Formula; Symmetry; Case; Theory; Remark; Result; expt.
potassium thallium tantalum oxide KTl2TaO4; Cm; (001) in-plane biaxial strain of -1%; DFT-PBEsol; -; average volume per atom 20.7 Å3/atom; -
Sr2IrGa intermetallic; R3m; -; DFT-r2SCAN; -; average volume per atom 33.0 Å3/atom; -
RbCaH2F; P4/mmm; ε_[100] = -0.8%, uniaxial; N12; -; average volume per atom 17.6 Å3/atom; -
LaInCN2O2; P3m1; fixed LaYCN2O2 cell; DFT-PBEsol; without LO-TO splitting; maximum zone-center phonon frequency (no LO-TO splitting) 2049 cm-1; -
Hf4RhIn intermetallic; P4/mmm; -; DFT-PBEsol; -; lowest Γ-point phonon frequency excluding acoustic modes (imaginary reported as negative) 57.03 cm-1; -
ZnAlPSe; R3m; +0.8% biaxial strain in the (0001) plane; PET-OMAD-S (machine-learned potential); -; "energy difference ΔE with respect to the unstrained lattice 1.320 meV atom⁻¹; mean in-plane stress (negative in compression) 1.215 GPa"; -
PbZnSSe; P63mc; -; r2SCAN+rVV10; -; average volume per atom 25.2 Å3/atom; -
InGaSSe; P63mc; applied [1-100]–[0001] shear of +0.75%; HSE06+D3; without LO-TO splitting; maximum zone-center phonon frequency (no LO-TO splitting) 317 cm-1; -
Hg5S4Se; Imm2; -; PET-OMat-S (machine-learned potential); -; B0 47 GPa; -
barium zirconium iron oxide Ba2ZrFeO6; Fm-3m; -; BEEF-vdW; without LO-TO splitting; maximum zone-center phonon frequency (no LO-TO splitting) 679 cm-1; -
Ti6Mo2Cu3Ni; I4mm; -; DFT-r2SCAN; -; average volume per atom 14.6 Å3/atom; -
YScAl6 intermetallic; P-6m2; -; DFT (LDA); -; DOS near EF (about ±0.2 eV) 0.384 states/eV per atom; -
platinum rhodium silicide PtRhSi; F-43m; -; DFT (LDA); -; average volume per atom 14.4 Å3/atom; -
CaPd2As3P; Imm2; -; DFT-HSE06; -; DOS near EF (about ±0.4 eV) 0.146 states/eV per atom; -
Ba4N2HI; R-3m; ε_[0001] = +2.25%, uniaxial; AM05; -; "energy difference ΔE with respect to the unstrained lattice 2.331 meV atom⁻¹; axial stress under uniaxial loading (tensile positive) 1.214 GPa"; -
La4Pd2Zn2BC; I4/mmm; -; DFT-r2SCAN; -; "DOS near EF (about ±0.2 eV) 0.571 states/eV per atom; Voigt–Reuss–Hill shear modulus 27.48 GPa; Young's modulus (Voigt–Reuss–Hill average) 73.31 GPa; elastic tensor component C11 97.80 GPa; elastic tensor component C12 67.71 GPa; elastic tensor component C13 37.99 GPa"; -
YAg3P; P4mm; -; DFT-PBEsol; -; average volume per atom 18.9 Å3/atom; -
Ta2NbRu intermetallic; P4/mmm; (100) in-plane biaxial strain of -2.25%; DFT-r2SCAN; -; "DOS near EF (about ±0.2 eV) 0.492 states/eV per atom; avg. Fermi velocity vF 5.689 10⁵ m/s; energy difference ΔE with respect to the unstrained lattice 18.78 meV atom⁻¹; mean in-plane stress (negative in compression) -8.312 GPa"; -
Pb2SeTe; P4/nmm; (001) in-plane biaxial strain of +0.8%; SOGGA; -; average volume per atom 31.0 Å3/atom; -
beryllium cadmium zinc telluride BeCdZn2Te4; P-4m2; -; PET-OMat-S (machine-learned potential); -; ΔEf -0.42 eV per atom; -
AgMg2Ga intermetallic; R3m; -; PET-MAD-S 1.6 (machine-learned potential); -; average volume per atom 18.8 Å3/atom; -
rubidium copper selenide RbCu3Se2; P-3m1; -; DFT (LDA); -; average volume per atom 24.6 Å3/atom; -
Mg2Pt5Cu; I4/mmm; -; EAM (force field); without LO-TO splitting; maximum zone-center phonon frequency (no LO-TO splitting) 415 cm-1; -
Hg2SnSiAs4; I-4; -; DFT-r2SCAN; without LO-TO splitting; maximum zone-center phonon frequency (no LO-TO splitting) 362 cm-1; -
LaPd4Zn2; I4/mmm; -; AM05; doubtful: it includes the strain energy of another functional's geometry; ΔEf -0.62 eV per atom; -
hexagonal C40 titanium disilicide; -; -; DFT-PBEsol; -; calculated band gap 0.00 eV; TiSi2 (Fddd): band gap 0 eV (a metal, no gap)
thallium scandium telluride TlScTe2; R3m; -; DFT (LDA); without LO-TO splitting; maximum zone-center phonon frequency (no LO-TO splitting) 243 cm-1; -
W2Al2S5O3; Imm2; -; rev-vdW-DF2; doubtful; DOS near EF (about ±0.4 eV) 0.222 states/eV per atom; -
Sr2CaZn3 intermetallic; P4/mmm; -; DFT-PBEsol; without LO-TO splitting; maximum zone-center phonon frequency (no LO-TO splitting) 165 cm-1; -
ZrAuInSn intermetallic; Pmmm; -; DFT-r2SCAN; -; "λep 0.558; electron mean free path (EMFP) at 300 K 6.577 nm"; -
NbTaMo4 intermetallic; Cmm2; -; r2SCAN+D3(BJ)-ATM+SOC; -; DOS near EF (about ±0.2 eV) 0.513 states/eV per atom; -
Al5P2AsN2; I-4m2; at 3 gigapascals; r2SCAN+D4; doubtful; refractive index difference ne − no 0.093; -